Computed values

PBE predicts that a neutral P self-interstitial (Pᵢ) in gallium phosphide (calculated in a cell of 32 atoms) (remark: doubtful) has a net spin moment of the cell of 0.000 μB and a largest spin moment on one atom of 0.000 μB.
PET-OMat-S (machine-learned potential) predicts that TiV₃Al₂C₂ [P3m1] has an elastic constant C44 of 127.8 GPa, a Poisson's ratio (Hill average) of 0.193, a longitudinal speed of sound in a polycrystal of 8.157 km/s, a transverse speed of sound in a polycrystal of 5.032 km/s and an elastic Debye temperature of 712.4 K.
PBEsol gives a (112̄0)-oriented surface of CuPt-ordered InGaSb₂ [R3m] (slab thickness = 6.7 Å) a mean distance to the nearest neighbour of 2.693 Å, a distance between the film's outermost nuclei of 5.164 Å and a shortest distance between two atoms of 2.634 Å.
PBEsol gives P substituting for Si in diamond cubic Si [Fd-3m] (3.12% P) a lattice constant a of 5.419 Å, a mean distance from the doped site to its 4 nearest neighbours of 2.331 Å and a change in volume per atom of -0.876 %.
HSE06@PBE predicts that a (010)-oriented surface of SnGeS₂ [Cm] (slab thickness = 3.9 Å) has an electron affinity of 3.56 eV.
LDA predicts that a free-standing 2D crystal of tetragonal lead(II) oxide (2-layer slab) has a calculated smallest direct gap of 2.126 eV. Measurements on bulk PbO (P4/nmm) find a smallest direct gap of 2.84 eV (300 K, optical absorption).
LDA predicts that Si₃CGe₂ [P3m1] (at a (0001) biaxial strain of +2.25%, indices referred to the ordered structure's axes) has a density of states within about 0.4 eV of the Fermi level of 0.130 states/eV per atom.
PBE predicts that the (11-20) surface of hcp Al [P63/mmc] (10.0 Å film) has a density of states within about 0.2 eV of the Fermi level of 0.456 states/eV per atom.
PBEsol gives the neutral Al vacancy (V(Al)) (site 2 of 6) in Al₆N₅P [Cm] (calculated in a cell of 36 atoms) a net spin moment of the cell of 1 μB and a largest spin moment on one atom of 0.646 μB.
GFN1-xTB (tight binding) gives TaMo₃S₈ [Pmm2] (remark: doubtful: it relaxed to a cell whose proportions differ from the given one's by over 8%) a density of states within about 0.4 eV of the Fermi level of 0.297 states/eV per atom.
mBJ gives a neutral B-on-As antisite in BAs [I-4m2] (under -0.8% of biaxial strain in the (001) plane, 32-atom cell) (remark: doubtful: the moment doesn't fit the electron count, so bands are partly filled on this k-mesh) a net spin moment of the cell of 0.593 μB and a largest spin moment on one atom of 0.046 μB.
PET-OMAD-S+D3(BJ) (machine-learned potential) gives a neutral S vacancy (site 3 of 4) in Mo3WS8 [Imm2] (24-atom cell, from the pure elements) a formation energy of 3.56 eV.
LDA predicts that a (112̄0)-oriented surface of TaNbC₂ [R3̄m] (slab thickness = 9.4 Å) has a surface energy of 3.68 J/m2.
MACE-MPA-0 (machine-learned potential) predicts that HfTa₂C₃ [Immm] (remark: without LO-TO splitting) has a highest zone-center phonon frequency of 659 cm-1.
PET-MAD-S 1.6 (machine-learned potential) gives a (0001)-oriented surface of beta-germanium nitride [P6₃/m] (slab thickness = 6.2 Å) a surface energy of 2.18 J/m2.
revPBE gives a (112̄0)-oriented surface of InAlPSb [R3m] (slab thickness = 4.3 Å) an ionization energy of 5.28 eV.
PBE gives a (100)-oriented surface of palladium diselenide [Pa3̄] (slab thickness = 9.3 Å) (remark: doubtful: it includes the strain energy of another functional's geometry) a surface energy of 0.03 J/m2.
PW91 gives Au₂Ag₃Pd₃In₂ [Pm] a density of states within about 0.4 eV of the Fermi level of 0.321 states/eV per atom.
PBE+D3(BJ) predicts that HfZrSe2Te2 [P2/m] has a density of states within about 0.4 eV of the Fermi level of 0.244 states/eV per atom.
HSE06@PBE predicts that InGaAl2O6 [R3] has a calculated widest gap near the Fermi level of 4.619 eV and a calculated gap between filled and empty levels of 4.619 eV.
r²SCAN predicts that a neutral Ag-on-Si antisite (Ag(Si)) in SrAg₂Si₂ [I4/mmm] (calculated in a cell of 25 atoms) has a density of states within about 0.4 eV of the Fermi level of 0.311 states/eV per atom.
PET-MAD-S 1.6 (machine-learned potential) gives a free-standing 2D crystal of Sn₄PbGe₃Se₈ (remark: doubtful: it relaxed to a cell whose proportions differ from the given one's by over 8%) a formation energy of -0.30 eV/atom.
PBE predicts that a (112̄0)-oriented surface of Hg₂SSe [P3m1] (slab thickness = 4.3 Å) has a calculated band gap of 1.52 eV.
HSEsol gives a film, in (110) orientation, of Ge₂N₂O (~9 Å thick, outermost N replaced by As) an electron affinity of 5.02 eV.